Simulation summary

Calculations on AsGa₃P₂ (Imm2) with GFN1-xTB (tight binding) yield a B_0 of 65 GPa.

Calculations on molybdenum monoarsenide (MoAs) (I4₁md) with PBEsol yield a N(E) within ~0.2 eV of E_F of 0.705 states/eV per atom, an average Fermi velocity of 3.414 10⁵ m/s, a Voigt–Reuss–Hill shear modulus of 90.48 GPa, a Hill Young's modulus E_H of 236.6 GPa, an elastic stiffness constant C11 of 323.2 GPa and an elastic stiffness constant C12 of 172.9 GPa.

With PBEsol, we obtain for AgAl (R3̄m) (under uniaxial strain of -3% in the [11̄00] direction, other dimensions fixed) a ⟨d_NN⟩ of 2.739 Å, a shortest Ag nearest-neighbour distance of 2.739 Å and a maximum first-shell bond length around silver of 2.915 Å.

Calculations on BiSbSeTe₂ (R3m) with PBE+D3 yield a Voigt–Reuss–Hill shear modulus of 17.27 GPa, a Hill Young's modulus E_H of 42.29 GPa, an elastic stiffness constant C11 of 77.84 GPa, an elastic stiffness constant C12 of 18.64 GPa, an elastic stiffness constant C13 of 14.84 GPa and an elastic stiffness constant C33 of 21.90 GPa.

Calculations on CdMg₂O₄Zn (P3m1) (at 6 gigapascals) with r2SCAN yield a calculated band-gap energy of 1.53 eV.

Calculations on LuRbSe₂ (R3̄m) ([0001] axis strained uniaxially by +3%) with SevenNet-0+D3(BJ) (machine-learned potential) yield a frequency of the lowest Γ-point optical mode (negative values denote imaginary frequencies) of 58.31 cm-1.

With PET-OMat-S (machine-learned potential), we obtain for WC-type niobium mononitride (P6̄m2) (biaxially strained by -1.6% in the (101̄0) plane) (remark: without LO-TO splitting) a highest optical phonon frequency at Γ of 566 cm-1.

Calculations on Co₅CuPt₂ (P3m1) with PBEsol yield a cell volume per atom of 12.1 Å3/atom.

Calculations on ZrSSe (C2/m) with PET-MAD-S 1.6+D3(BJ) (machine-learned potential) yield a cell volume per atom of 24.2 Å3/atom.

With r2SCAN, we obtain for double perovskite Cs2CuBiCl6 (Fm-3m) a formation energy of -1.56 eV atom⁻¹.

Calculations on Cr₃Mo₄N₇ (C2/m) with SevenNet-l3i5 (machine-learned potential) yield a frequency of the lowest Γ-point optical mode (negative values denote imaginary frequencies) of -219.6 cm-1.

With PBE, we obtain for CdMg₅O₆ (C2/m) a formation energy of -2.39 eV atom⁻¹.

Calculations on AgBiCl₂O (Cmcm) with r2SCAN+rVV10 (remark: doubtful: it includes the strain energy of another functional's geometry) yield a formation energy of -0.98 eV atom⁻¹.

Calculations on BiSbTe₃ (R3m) with LDA yield an elastic stiffness constant C33 of 53.69 GPa, an elastic stiffness constant C44 of 36.36 GPa and an isotropic Poisson ratio (VRH) of 0.246.

With r2SCAN, we obtain for cadmium manganite (CdMn₂O₄) (I4₁/a) (remark: not the ground state) a net magnetic moment μ of 1.14 Bohr magnetons per atom.

With r2SCAN, we obtain for HfSnS4 (Cmmm) (-0.8% biaxial strain in the (001) plane) a cell volume per atom of 22.6 Å3/atom.

With PBEsol, we obtain for Co₈NP (P4̄2m) a net magnetic moment μ of 0.77 Bohr magnetons per atom.

Calculations on NaI (Fm-3m) (-1.5% uniaxial strain along [111]) with HSEsol yield a calculated band-gap energy of 4.59 eV. Measurements on unstrained NaI (Fm-3m) find a band gap of 5.9 eV.

With PET-OMAD-S (machine-learned potential), we obtain for 2H-silicon a cell volume per atom of 20.0 Å3/atom. As measured, Si (Fd-3m) has a volume of 20.02 Å³/atom (diffraction).

With r2SCAN, we obtain for a two-dimensional crystal of MoReS₄ (uniaxial ε = +1% along the shortest lattice translation) a frequency of the lowest Γ-point optical mode (negative values denote imaginary frequencies) of 126.2 cm-1.

Calculations on Ba2SrTi3O9 (P-3m1) (-1% uniaxial strain along [11-20]) with PBE yield a calculated band-gap energy of 1.71 eV.

Calculations on chalcopyrite copper aluminum sulfide ([001] axis strained uniaxially by +1%) with PBE yield a strain energy of 0.339 meV atom⁻¹ and a uniaxial tensile stress (negative in compression) of 0.615 GPa.

With PET-MAD-S 1.6 (machine-learned potential), we obtain for C₂TaV (P6₃mc) a formation energy of -0.23 eV atom⁻¹.

Calculations on HfS₂Se₂W (P3m1) (at 2 gigapascals) with vdW-DF-cx yield a calculated band-gap energy of 0.00 eV.

Calculations on spinel Co₂S₄Zn (biaxially strained by +1.2% in the (110) plane) with PBEsol (remark: doubtful) yield a conduction-band effective mass of 0.60 mₑ.

With r2SCAN, we obtain for 3R-copper indium oxide ([0001] axis strained uniaxially by -2%) (remark: without LO-TO splitting) a highest optical phonon frequency at Γ of 692 cm-1. Experiment gives unstrained CuInO2 (3-layer polytype, R-3m) a highest zone-centre phonon of 678 cm⁻¹ (powder, Raman).

Calculations on β-silicon nitride (P6₃/m) with HSE06 yield a calculated band-gap energy of 5.80 eV. As measured, Si3N4 (amorphous) has a band gap of 5.0 eV (stoichiometric).

With PBEsol, we obtain for CrFeHgZn (P4mm) (at 4 gigapascals) (remark: not the ground state) a volumetric strain of -3.076 %.

With LDA, we obtain for Ca₃Na₂Te₄ (P4̄3m) a B_0 of 22 GPa.

Calculations on a sheet of SnPtS4 (+3% uniaxial strain along a shortest lattice vector, other dimensions held) with HSE06 yield an electron affinity χ of 4.70 eV.

Calculations on alpha-diselenium dibromide (at 8 gigapascals) with rev-vdW-DF2 yield a cell volume per atom of 22.4 Å3/atom. As measured, SeBr (Aea2) at ambient pressure has a volume of 31.48 Å³/atom (diffraction).

Calculations on HgMg₅Se₅Te (P3m1) with PET-OMat-S (machine-learned potential) yield a frequency of the lowest Γ-point optical mode (negative values denote imaginary frequencies) of 21.26 cm-1.